First-principles data

Heusler GaMnCo2 (space group #225) was studied in HSE12 (remark: doubtful), where its lowest q = 0 optical phonon frequency ν_opt (minus sign if imaginary) equals 174.7 cm-1.

In5P2As3 (space group Cm) (at 1.5 GPa) was studied in GFN1-xTB (tight binding) (remark: without LO-TO splitting), where its ω_max(Γ) equals 350 cm-1.

the Ni-Nb-W-Al compound Ni4NbWAl6 (space group #12) (on the lattice of Ti4NbWAl6) was studied in HISS, where its calculated VBM–CBM gap equals 0.0 eV.

Within MACE-MPA-0 (machine-learned potential), beta-silicon nitride (-2.25% uniaxial strain along [11-20]) is found to have a cell volume per atom of 10 Å^3/atom. Experimentally, unstrained Si3N4 (P63/m) has a volume of 10.39 Å³/atom (150 K, diffraction).